Calculated properties

Crystal  Space group  System  measured  Theory  Remark  Calculated band gap [eV]
HfSiO$_{4}$  F$\bar{4}$3m  -  HfSiO4 (amorphous): band gap = 6.0 eV  PBEsol  -  4.9
ZnCdTe$_{2}$  P3m1  (11$\bar{2}$0) surface plane, film thickness 8.8 Å  -  r2SCAN  -  2.2
Al$_{2}$GaBP$_{4}$  Pm  -  -  PBE  -  0.9
Zn$_{3}$STe$_{2}$  I$\bar{4}$m2  -  -  PBE  -  1.0
CsCl-type NiBe  -  (110) surface plane, film thickness 9.1 Å  -  r2SCAN  -  0.0
GaInO$_{3}$  R3c  -  GaInO3 (β-Ga2O3 type, C2/m): band gap = 3.3 eV (approximate)  HSE06  -  3.1
WP  P$\bar{6}$m2  -  WP (Pnma): band gap = 0 eV (a metal, no gap)  rVV10  -  0.0
Nb$_{3}$Ta$_{5}$C$_{2}$N$_{2}$  Pm  -  -  LDA  -  0.0
Sn$_{2}$Ge$_{5}$Si  Pm  -  -  AM05  -  0.0
monoclinic HfO2  P21/c  -  band gap = 5.8 eV (monoclinic)  HSE06@PBE  -  5.9
InGaSe2  P63mc  sheet, 3 layers  -  HSE06@PBE  -  1.4
Sn$_{2}$Pb$_{3}$Se$_{5}$  C2/m  -  -  HSE06  -  0.3
AlScIn$_{2}$O$_{6}$  R3  -  -  HSE06  -  4.3
zinc-blende HgSe  F-43m  (110) surface, 17.4 Å film  bulk HgSe (F-43m): band gap = 0.0 eV (zero-gap material)  LDA  doubtful: the gap is so narrow that the bands may be crossed or inverted  0.1
β-cristobalite SiO$_{2}$  Fd$\bar{3}$m  -  SiO2 (quartz, P3121): band gap = 9.0 eV (approximate)  r2SCAN  -  6.0
Sn$_{2}$TiSiO$_{8}$  C2/m  -  -  revPBE  -  1.7
CuSrSb  P6$_{3}$/mmc  (11$\bar{2}$0) surface plane, film thickness 4.5 Å  -  r2SCAN  -  1.3
GaN  -  (10$\bar{1}$0) surface plane, film thickness 11.0 Å  bulk GaN (hexagonal, P63mc): band gap = 3.4 eV  r2SCAN  -  2.1
SnKAs  -  (10$\bar{1}$0) slab, around 7 angstroms thick, outermost arsenic swapped out for antimony  -  PBEsol  -  0.3
K4SeTe  R-3m  (11-20) surface, 8.3 Å film  -  PBEsol+D3(BJ)  -  1.7
Si3SnC2  P321  -  -  PBEsol+D3(BJ)  -  0.8
Ni$_{2}$Pd  P$\bar{3}$m1  -  -  vdW-DF-cx  -  0.0
Al2O3  R3m  -  Al2O3 (phase not stated): band gap = 8.8 eV  LDA  -  4.1
LaOI  P4/nmm  freestanding sheet, 2-layer-thick film  bulk LaOI (P4/nmm): band gap = 4.82 eV (powder, diffuse reflectance)  r²SCAN+D3(BJ)  -  3.9